DFT results

compound	symmetry	case	functional	remark	result	expt.
ScGeTe4 (001)	P-1, no. 2	-	r2SCAN+D4	-	surface energy 0.12 J/m²	-
thortveitite-type Ca2As2O7	-	-	r²SCAN	-	formation energy -2.26 eV per atom	-
CaFe2O4-type SrY2O4	-	-	r²SCAN	-	lattice thermal conductivity along a at 300 K by the Boltzmann equation in r2SCAN 3.11 W/(m K); lattice thermal conductivity along b at 300 K by the Boltzmann equation in r2SCAN 7.19 W/(m K); lattice thermal conductivity along c at 300 K by the Boltzmann equation in r2SCAN 2.93 W/(m K); free path beyond which half of the heat is carried at 300 K by the Boltzmann equation in r2SCAN 19.0 nm; mean lattice thermal conductivity with one isotope of each element at 300 K by the Boltzmann equation in r2SCAN 4.42 W/(m K); share of the heat-carrying phonons' scattering that is by four-phonon collisions at 300 K by the Boltzmann equation in r2SCAN 10.8 %	thermal conductivity = 7.6 W/(m K) (polycrystal, 300 K, 98.8% dense, laser flash), thermal conductivity = 7.6 W/(m K) (polycrystal, 99% dense, 300 K, laser flash with DSC heat capacity)
nickel vanadium oxide (Ni2V2O7)	P21/c, no. 14	-	r2SCAN+U with the gap of HSE06, with independent particles	-	film's extinction coefficient k at 248 nm 0.90; film's refractive index n at 248 nm 2.84	-
Ba2SrTeO6	R-3, no. 148	gap: HSE06, wavelength: 180, thickness: 500	an independent-particle absorption spectrum (r2SCAN, shifted to HSE06's gap)	-	calculated height of the onset of absorption above the band gap 0.62 eV; refractive index at 180 nm 2.49; birefringence at 180 nm 0.081	-
lithium terbium phosphide (Li3TbP2)	P-3m1, no. 164	-	r²SCAN	-	density 4.13 g/cm³; energy above competing phases -4 meV/atom	-
half-Heusler DyNiBi	-	-	HSE06	4f levels left out	calculated band gap 0.31 eV	-
Mg2Ge3O8	C2/m	-	evGW0 from r2SCAN	-	least direct gap by evGW0 6.86 eV	-